Calculated properties

Task: estimate the WC result for a N atom occupying an O lattice site (N_O) (next to 1 Zr) in tetragonal ordered PbZr₀.₅Ti₀.₅O₃ (P4mm, No. 99) (1 in 24) (remark: doubtful: the moment doesn't fit the electron count, so bands are partly filled on this k-mesh).
Answer: net spin moment of the cell 0.704 μB and largest spin moment on one atom 0.417 μB

Task: estimate the DFT (LDA) result for a neutral missing Sb atom (v_Sb) (next to 4 In) in trigonal In₂AlSb₃ (P3m1, No. 156) (24-atom cell, from the pure elements).
Answer: formation energy 2.15 eV

Q: What does DFT-PBEsol give for Sb substituting for Te (site 4 of 6) in MgCdTe2 (P3m1) (1 in 18) (remark: doubtful)?
A: The net spin moment of the cell is 0.499 μB and the largest spin moment on one atom is 0.086 μB.

Q: What does DFT-PBE give for the (110) facet of gupeiite (triiron silicide) (7.9 Å film)?
A: The surface energy is 2.21 J/m2.

Task: estimate the PBE0@PBE result for SnGeO4 (Cmmm).
Answer: calculated widest gap near the Fermi level 3.507 eV and calculated gap between filled and empty levels 3.507 eV

Task: estimate the DFT-HSE06 result for the (100) facet of monoclinic CoNbO₄ (C2/m, No. 12) (17.3 Å film) (remark: doubtful: the cells may differ in a second way, such as a distortion that only some of them made, so their differences needn't come from the stated change).
Answer: electron affinity 7.18 eV

Q: What does PBE+D3 give for the (110) facet of fluorite-type Al₂Cu (Fm-3m, No. 225) (8.2 Å film)?
A: The work function is 4.54 eV.

Task: estimate the DFT-PBE result for orthorhombic Y₄InN₅ (Immm, No. 71).
Answer: calculated band gap 0.74 eV

Q: What does rSCAN give for a sheet of YOI (P4/nmm) (1 layer)?
A: The electron affinity is 2.66 eV.

When Zr0.5Ti0.5O2 (alloy, Pbcn) is measured, the band gap is 3.65 eV (diffuse reflectance at room temperature).
Q: What does DFT-r2SCAN give for orthorhombic ordered Zr₀.₅Ti₀.₅O₂ (Pnc2, No. 30)?
A: The calculated band gap is 3.55 eV.

Q: What does DFT-r2SCAN give for In5AlAs5P (Pmm2)?
A: The volume is 27.0 Å³/atom.

Task: estimate the PET-OMat-S (machine-learned potential) result for a Bi atom occupying a Sn lattice site (Bi_Sn) in rocksalt tin monophosphide (Fm-3m, No. 225) (1 in 16).
Answer: substitution energy 0.34 eV

Task: estimate the DFT-PBE result for a sheet of PbZnO2 (P4mm) (2 layers).
Answer: electron effective mass 0.38 m_e

Q: What does DFT (LDA) give for the (100) facet of orthorhombic HfTiN (Pmn2₁, No. 31) (4.7 Å film)?
A: The density of states within about 0.2 eV of the Fermi level is 0.999 states/eV per atom.

Task: estimate the DFT-PBEsol result for the (110) surface of CoNiSi2 (Pmc21) (8.2 Å film).
Answer: mean distance to the nearest neighbour 2.225 Å, distance between the film's outermost nuclei 6.766 Å and shortest distance between two atoms 2.193 Å

Task: estimate the AM05+U result for orthorhombic ordered Al₂Zr₀.₅Ti₀.₅O₅ (Amm2, No. 38).
Answer: hole mass (harmonic mean over directions) 1.112 m_e

Q: What does DFT-PBE give for tetragonal BaCuZnAs₂ (I-4m2, No. 119)?
A: The lattice constant a is 4.170 Å and the lattice constant c is 12.75 Å.

Task: estimate the MEAM (force field) result for orthorhombic FeCo₄ (Immm, No. 71).
Answer: shear modulus (Hill average) 77.66 GPa and Young's modulus (Hill average) 206.0 GPa

Q: What does DFT-PBE give for the (100) surface of CuAs2 (Pnnm) (4.7 Å film)?
A: The mean distance to the nearest neighbour is 2.352 Å, the distance between the film's outermost nuclei is 4.172 Å and the shortest distance between two atoms is 2.350 Å.

Q: What does PBE+D3(BJ) give for Hf2Se3Te (P3m1)?
A: The lattice constant a is 3.742 Å and the lattice constant c is 12.50 Å.

Q: What does DFT-PBE give for the (100) facet of tetragonal YRu₂P₂ (I4/mmm, No. 139) (10.0 Å film)?
A: The calculated band gap is 0.00 eV.

Q: What does MACE-MPA-0 (machine-learned potential) give for trigonal ordered Sn₀.₅Ge₀.₂₅Si₀.₂₅ (P3m1, No. 156)?
A: The bulk modulus is 50 GPa.

Task: estimate the HSE06@PBE result for the (11-20) surface of YTeCl (P63mc) (6.4 Å film).
Answer: calculated smallest direct gap 2.602 eV

Task: estimate the DFT-PBEsol result for pyrite-type palladium diselenide.
Answer: density of states within about 0.4 eV of the Fermi level 0.561 states/eV per atom

Task: estimate the DFT-PBEsol result for orthorhombic RePtS₂Te₂ (Imm2, No. 44).
Answer: volume 23.1 Å³/atom

Q: What does DFT-PBE give for the (010) facet of orthorhombic ordered NiGe₀.₅Si₀.₅ (Pmn2₁, No. 31) (15.8 Å film)?
A: The work function is 4.37 eV.

Q: What does DFT-PBE give for In4NSbAs2 (P1)?
A: The volume is 27.8 Å³/atom.

Q: What does PBE+D3(BJ) give for the (010) facet of monoclinic CsGeBr₂Cl (Cm, No. 8) (12.0 Å film)?
A: The calculated smallest direct gap is 2.199 eV.

Task: estimate the HSE06@PBE result for the (001) facet of tetragonal germanium dioxide (7.2 Å film).
Answer: ionization potential 8.42 eV

Task: estimate the HSE06@PBE result for a 2D form of trigonal MgCd₂Cl₆ (P-31m, No. 162) (2 layers).
Answer: calculated band gap 5.34 eV

Q: What does DFT-r2SCAN give for vacancy-ordered double perovskite Rb2SnBr6 (Fm-3m) (remark: doubtful: it includes the strain energy of another functional's geometry)?
A: The formation energy is -1.53 eV/atom.

Task: estimate the DFT-PBEsol result for a (100) thin film of W₂Ga₅ (about 14 Å thick).
Answer: work function 4.67 eV